Calculated properties

ZnCdSn$_{2}$P$_{3}$As [P1]
functional: SG4
m$_{h}$* (harmonic average over directions): 0.087 m_e

SrCdSn [P6$_{3}$mc]
functional: DFT (PBEsol)
remark: without LO-TO splitting
maximum zone-center phonon frequency (no LO-TO splitting): 150 cm^-1

aluminium sulphide [I4$_{1}$md]
functional: r2SCAN meta-GGA
lowest ω$_{opt}$(Γ) (< 0 if imaginary): 93.71 cm^-1
directionally averaged lattice thermal conductivity κ$_{L}$ at 300 K: 8.280 W m⁻¹ K⁻¹
κ$_{L}$ (⊥ c, 300 K): 8.570 W m⁻¹ K⁻¹
c-axis lattice thermal conductivity at 300 K: 7.700 W m⁻¹ K⁻¹
average lattice thermal conductivity of the isotopically pure crystal at 300 K: 8.323 W m⁻¹ K⁻¹

SrLa$_{2}$S$_{2}$H$_{4}$ [I4/mmm], on the lattice of SrAc2S2H4
functional: PBEsol+D3(BJ)+SOC
lowest ω$_{opt}$(Γ) (< 0 if imaginary): 73.91 cm^-1

L10 TiIr
functional: r2SCAN+SOC
in-plane ρ$_{0}$ × λ (⊥ c): 7.808 10⁻¹⁶ Ω m²
ρλ along the c-axis: 5.396 10⁻¹⁶ Ω m²

YHf$_{2}$Rh$_{3}$ [P4/mmm]
functional: BEEF-vdW
calculated bandgap energy: 0.0 eV

CsScSe2 [R-3m]
functional: r2SCAN meta-GGA
average electron effective mass: 0.56 m_e

YSeI [Pmmn], -1% biaxial strain in the (001) plane
functional: MACE-MPA-0+D3(BJ) (machine-learned potential)
volume: 34 Å³ per atom

InGa$_{3}$Al$_{2}$P$_{6}$ [Cm]
functional: PBEsol+D3
m$_{h}$* (harmonic average over directions): 0.256 m_e

PbGeTeO$_{6}$ [P312]
functional: DFT (PBEsol)
lowest ω$_{opt}$(Γ) (< 0 if imaginary): 78.67 cm^-1
mean clamped-ion dielectric constant: 4.530
direction-averaged n(0): 2.128
n$_{e}$ − n$_{o}$: -0.019

K$_{4}$GaBr$_{5}$ [I4], +3% biaxial strain in the (001) plane
functional: DFT-LDA
E$_{strained}$ − E$_{unstrained}$: 7.749 meV per atom
mean in-plane stress σ$_{∥}$ (positive = tensile): 1.404 GPa

chalcopyrite silver gallium diselenide [I-42d]
functional: N12
calculated bandgap energy: 0.4 eV
observed: band gap 1.83 eV (chalcopyrite, 300 K)

Na$_{2}$MgH$_{4}$ [I4/mmm]
functional: TASK
average electron effective mass: 0.59 m_e

BaRuPb$_{2}$O$_{6}$ [R-3], on the lattice of CaRuPb2O6
functional: DFT (PBEsol)
N(E) within ~0.2 eV of E$_{F}$: 0.386 states/eV per atom
spin polarization P close to the Fermi level: -1.08 %
maximum local spin moment: 0.620 μB

c-boron monoarsenide, +2% biaxial strain in the (110) plane
functional: DD-r2SCANH
calculated bandgap energy: 1.7 eV
observed: unstrained BAs (cubic (zinc blende), F-43m): band gap 1.82 eV (single crystal, 300 K, UV-visible absorption)

TiGe$_{3}$O$_{8}$ [P2/m]
functional: DFT (PBEsol)
calculated bandgap energy: 1.3 eV